Calculated properties

| Crystal | Space group | Theory | V/N [A^3/atom] | observed |
|---|---|---|---|---|
| Rb2HfSe3 | R-3, no. 148 | r2SCAN+rVV10 | 30.2 | - |
| Sc2ZrO5 | Cmcm, no. 63 | r²SCAN | 13.5 | - |
| ζ-V2O5 | C2/m | r²SCAN | 12.5 | V2O5 (Pmmn): volume = 12.65 Å³/atom (diffraction) |
| Y2CI2 | R-3m, no. 166 | r2SCAN+D4 | 27.3 | - |
| Ta2OsPdSn2 | P-4m2, no. 115 | r2SCAN+rVV10 | 19.8 | - |
| scandium oxysulfide | P6_3/mmc, no. 194 | r2SCAN+rVV10 | 13.4 | volume = 13.43 Å³/atom (diffraction) |
| AuPO3 | C222_1, no. 20 | vdW-DF3-opt2 | 15.3 | - |
| TeO2 | P21/c | r2SCAN+rVV10 | 15.3 | TeO2 (P41212): volume = 14.70 Å³/atom (diffraction) |
| ordered Sb2Te1.5Se1.5 | Cm, no. 8 | rev-vdW-DF2 | 30.7 | - |
| TiGeO4 | Pmn2_1, no. 31 | r²SCAN | 9.9 | - |
| Sc2RuPt | Fm-3m, no. 225 | r²SCAN | 16.8 | - |
| Li2WO4·H2O | P1, no. 1 | GGA-PBEsol | 12.2 | - |
| rock-salt SnSe | Fm-3m | HSE06+D3 | 25.7 | volume = 27.27 Å³/atom (diffraction) |
| GaSiAsS | P-6m2, no. 187 | r2SCAN+rVV10 | 22.4 | - |
| Na2Ba(O2)2 | C2/m, no. 12 | r2SCAN+rVV10 | 14.5 | - |
| Hg2Ge2O5 | C2/m | HSE06 | 15.9 | - |
| Ba2ScHO3 | I4mm, no. 107 | r2SCAN+rVV10 | 16.5 | - |
| MgAs2O4 | P2_1/c, no. 14 | r²SCAN | 14.8 | - |
| CaY2H4O2 | I4/mmm, no. 139 | r²SCAN | 13.2 | - |
| K3Ni(CN)3 | P6_3/m, no. 176 | r²SCAN | 21.8 | - |
| PdGeO3 | Pmma, no. 51 | r2SCAN+rVV10 | 12.4 | - |
| Ca4Au5Ge3 | Cm | r²SCAN | 21.4 | - |
| Na4CuAu | I422 | r²SCAN | 24.1 | - |
| BaAg2P4 | Fddd | r2SCAN+rVV10 | 21.6 | - |